Calculated properties

| crystal | symmetry | system | functional | remark | result | experimental value |
|---|---|---|---|---|---|---|
| Co₁₀Pd₅Ni | Pm | uniaxial [001] strain of +1% | SevenNet-0 (machine-learned potential) | - | average volume per atom 13 Å³ per atom | - |
| VSi | Amm2 | uniaxial [001] strain of +0.5% | PBEsol | - | average volume per atom 13 Å³ per atom | - |
| ReSeTe | P-3m1 | - | PET-OMat-S (machine-learned potential) | doubtful: it includes the strain energy of another functional's geometry | formation energy from the elements 0.1 eV/atom | - |
| GaAl₅Sb₆ | Cm | - | PBEsol | - | theoretical lowest direct bandgap 0.805 eV | - |
| wurtzite GaSb | P63mc | +1% biaxial strain in the (0001) plane, other dimensions held | r²SCAN | - | lowest optical phonon frequency at Γ (imaginary shown as negative) 42.99 cm⁻¹ | - |
| ScMo₂Cr | P2/m | biaxially strained by -1% in the (100) plane | PBE | - | average volume per atom 16 Å³ per atom | - |
| ordered Ga₀.₈Al₀.₂As | I-4m2 | using the Ga₄AlP₅ cell parameters | HSEsol | - | theoretical band gap 1.8 eV | Ga0.8Al0.2As (alloy, F-43m): band gap 1.76 eV (film, low temperature, -400 mV bias, photocurrent onset) |
| ordered Mg₂Si₀.₅Ge₀.₅ | P4/mmm | - | PBEsol | - | formation energy from the elements -0.2 eV/atom | - |
| ordered PbZr₀.₅Ti₀.₅O₃ | P4mm | uniaxial [100] strain of +1.5% | PBEsol | - | E_strain 1.444 meV per atom; axial stress under uniaxial loading (tensile positive) 2.409 GPa | - |
| Mg2Sb2O5 | P-3m1 | - | rev-vdW-DF2 | - | average electron effective mass 0.38 m_0 | - |
| K₂OsCl₄Br₂ | Imm2 | at a pressure of 0.5 GPa | PBEsol | - | first-shell Os bond distance (max.) 2.461 Å; volumetric change -2.777 % | - |
| NiZnGa₂ | P-3m1 | at a pressure of 6 GPa | PBEsol | - | density of states at the Fermi level 0.466 states/eV per atom; Fermi-surface average of v_F 8.399 10⁵ m/s | - |
| spinel cobalt rhodite | - | - | PW91 | - | magnetic moment 0.4 Bohr magnetons per atom | - |
| Be2Cr2Co | Pnnm | - | PBE | - | theoretical E_g sampled on the k-grid (possibly larger than the full-zone gap, set to 0 when less than 0.1 eV) 0.00 eV | - |
| orthorhombic perovskite lanthanum scandate | - | - | revTPSS | doubtful: it includes the strain energy of another functional's geometry | formation energy from the elements -3.6 eV/atom | - |
| TaWS4 | P-6m2 | - | PBE+D3(BJ) | - | elastic stiffness coefficient c33 70.72 GPa; elastic stiffness coefficient c44 14.62 GPa; Voigt-Reuss-Hill Poisson ratio ν_VRH 0.242 | - |
| MnFe2Co | P2/m | +2% biaxial strain in the (001) plane | MEAM (force field) | - | E_strain 8.515 meV per atom; average in-plane stress (tensile positive) 5.686 GPa | - |
| Pb2SSe | R-3m | - | r²SCAN | - | theoretical lowest direct bandgap 0.663 eV | PbS0.5Se0.5 (alloy, Fm-3m): band gap 0.33 eV (300 K) |
| Hf₂TaS₅Se | Cm | biaxially strained by +1.5% in the (001) plane | PBE | - | density of states within about 0.2 eV of the Fermi energy 0.298 states/eV per atom | - |
| Al₃PAsSb | P3m1 | - | r²SCAN | - | harmonic mean of the directional hole effective masses 0.266 m_0 | - |
| manganese selenide | P6₃/mmc | - | PBE | without LO-TO splitting | maximum zone-center phonon frequency (no LO-TO splitting) 191 cm⁻¹ | - |
| Sc₅InAlN₇ | Cm | biaxially strained by -1.6% in the (001) plane | PBEsol | - | harmonic mean of the directional hole effective masses 0.544 m_0; E_strain 8.778 meV per atom; average in-plane stress (tensile positive) -7.924 GPa | - |
| orthorhombic GeS | Pnma | +1% biaxial strain in the (100) plane | rev-vdW-DF2 | doubtful | average electron effective mass 0.27 m_0 | - |
| sodium oxide | Pn-3m | - | SevenNet-l3i5 (machine-learned potential) | - | elastic stiffness coefficient c11 21.81 GPa; elastic stiffness coefficient c12 31.22 GPa; elastic stiffness coefficient c44 8.23 GPa | - |
| ordered Cd₀.₅Hg₀.₅S₀.₅Se₀.₅ | P3m1 | uniaxial [11-20] strain of +0.75% | PBE | - | average volume per atom 28 Å³ per atom | - |
| ordered Si₁.₅Sn₀.₂₅Ge₀.₂₅C | P1 | biaxially strained by +0.5% in the (001) plane | PET-OMat-S (machine-learned potential) | - | average volume per atom 14 Å³ per atom | - |
| Fe₂Ni | Fm-3m | - | RPBE | - | average volume per atom 14 Å³ per atom | - |
| lanthanum aluminate | Imma | - | PBEsol | - | average volume per atom 11 Å³ per atom | LaAlO3 (Pm-3m): volume 11.08 Å³/atom (diffraction) |
| gallium phosphide | P-6m2 | - | PBE | - | average volume per atom 18 Å³ per atom | GaP (F-43m): volume 20.24 Å³/atom (diffraction) |
| BiTaSe₄ | Cm | biaxially strained by +1% in the (100) plane | optB88-vdW | - | average volume per atom 28 Å³ per atom | - |
| Li₂ZnTiO₄ | P-6m2 | - | PET-OMat-S (machine-learned potential) | - | average volume per atom 11 Å³ per atom | - |
| Ba₅CoPb₃O₁₂ | Cm | - | r²SCAN | - | magnetic moment 0.1 Bohr magnetons per atom | - |